GGA-PBEsol run on NiRhAl2 (P4/mmm) finished: density ρ = 7.119 g/cc, mean nearest-neighbour (NN) spacing = 2.537 Å, average distance from Ni to its 8 nearest neighbors = 2.537 Å, average distance from Rh to its 8 nearest neighbors = 2.537 Å
r2SCAN meta-GGA run on Ta₂RuCu intermetallic (P4mm) finished: formation energy = -0.1 eV per atom
PET-MAD-S 1.6 (machine-learned potential) run on spinel ZnIn₂S₄ finished: volume per atom = 21 Å^3/atom [experimental value: volume 21.21 Å³/atom (diffraction)]
GGA-PBEsol run on tetragonal SrC₂, ε_[110] = +1%, uniaxial finished: volume per atom = 19 Å^3/atom [experimental value: unstrained SrC2 (I4/mmm): volume 19.09 Å³/atom (diffraction)]
PET-OMat-S (machine-learned potential) run on fluorite CdF₂, biaxial ε∥ = +0.75%, (001) plane finished: strain energy = 0.799 meV/atom, mean in-plane stress σ∥ (positive = tensile) = 1.229 GPa
WC run on alpha-Ti, biaxial ε∥ = -1.6%, (0001) plane finished: density of electronic states g(E) within roughly 0.2 eV on either side of the Fermi level = 1.052 states/eV per atom, average Fermi velocity = 2.770 10⁵ m/s, strain energy = 5.525 meV/atom, mean in-plane stress σ∥ (positive = tensile) = -3.458 GPa
GGA-PBEsol run on lanthanum ruthenium phosphide LaRu₂P₂ (I4/mmm) (remark: without LO-TO splitting) finished: ω_max(Γ) = 389 cm⁻¹
PET-OMAD-S (machine-learned potential) run on Al₂PN (P4̄m2) finished: K0 = 123 GPa
AM05 run on greenockite (CdS) (remark: without LO-TO splitting) finished: ω_max(Γ) = 291 cm⁻¹ [experimental value: CdS (F-43m): highest zone-centre phonon 246 cm⁻¹ (film, 4.1 nm, 100 K, in situ resonant Raman)]
PET-OMat-S (machine-learned potential) run on B₂AsSb (P4̄m2), biaxial ε∥ = +2%, (100) plane finished: strain energy = 10.26 meV/atom, mean in-plane stress σ∥ (positive = tensile) = 4.980 GPa
GGA-PBEsol run on NaCl-type SrTe, at p = 1 GPa finished: volume per atom = 35 Å^3/atom
GGA-PBE run on CuSn3 (P4/mmm) (remark: doubtful) finished: average Fermi velocity = 10.63 10⁵ m/s
r2SCAN meta-GGA run on titanium niobium germanide TiNbGe (P3m1) finished: density of electronic states g(E) within roughly 0.2 eV on either side of the Fermi level = 0.719 states/eV per atom, average Fermi velocity = 3.198 10⁵ m/s, Drude ħω_p (rms average over x, y and z) = 3.794 eV, basal-plane Drude plasma energy ħω_p = 4.474 eV, ωp ∥ c = 1.773 eV, ρ × λ (directional average) = 14.83 10⁻¹⁶ Ω m²
GGA-PBE run on antifluorite Mg₂Ge (Fm3̄m), at p = 4.5 GPa (remark: without LO-TO splitting) finished: ω_max(Γ) = 274 cm⁻¹
r2SCAN meta-GGA run on thallium lithium antimonide TlLi₂Sb (Fm3̄m) finished: formation energy = -0.5 eV per atom
GGA-PBE run on CsCl-type CaPd finished: density of electronic states g(E) within roughly 0.2 eV on either side of the Fermi level = 0.390 states/eV per atom, average Fermi velocity = 6.523 10⁵ m/s, Hill-averaged shear modulus GH = 20.85 GPa, aggregate Young's modulus Y (VRH) = 55.59 GPa, c11 = 74.93 GPa, c12 = 45.63 GPa
optB88-vdW run on titanium molybdenum carbide TiMoC (R3m), keeping the WMoC lattice finished: density of electronic states g(E) within roughly 0.2 eV on either side of the Fermi level = 0.733 states/eV per atom, average Fermi velocity = 2.658 10⁵ m/s
optB88-vdW run on IrCuIn₂ intermetallic (P4/mmm) finished: formation energy = 0.1 eV per atom
DFT-LDA run on calcium palladium silicide CaPd₂Si₂ (I4/mmm) finished: volume per atom = 17 Å^3/atom
HSE03 run on c-BN, ε_[110] = +2.4%, uniaxial finished: calculated direct gap Eg,dir = 9.871 eV [experimental value: BN (hexagonal (h-BN), P63/mmc): smallest direct gap 6.4 eV (film, 300 K, photocurrent spectroscopy)]
GGA-PBE run on palladium telluride PdTe₂ (P3̄m1), at p = 2 GPa finished: density of electronic states g(E) within roughly 0.2 eV on either side of the Fermi level = 0.494 states/eV per atom, average Fermi velocity = 6.609 10⁵ m/s
PBE+D3(BJ) run on LaIn₃ intermetallic (Pm3̄m), ε_[110] = +4.5%, uniaxial finished: density of electronic states g(E) within roughly 0.2 eV on either side of the Fermi level = 0.522 states/eV per atom, uniaxial stress σ (positive in tension) = 2.987 GPa
r2SCAN meta-GGA run on Cd₂SSe (P6̄m2) finished: formation energy = -0.6 eV per atom
r2SCAN+rVV10 run on hafnium tin oxide Hf₃SnO₈ (Immm) finished: calculated bandgap energy = 3.3 eV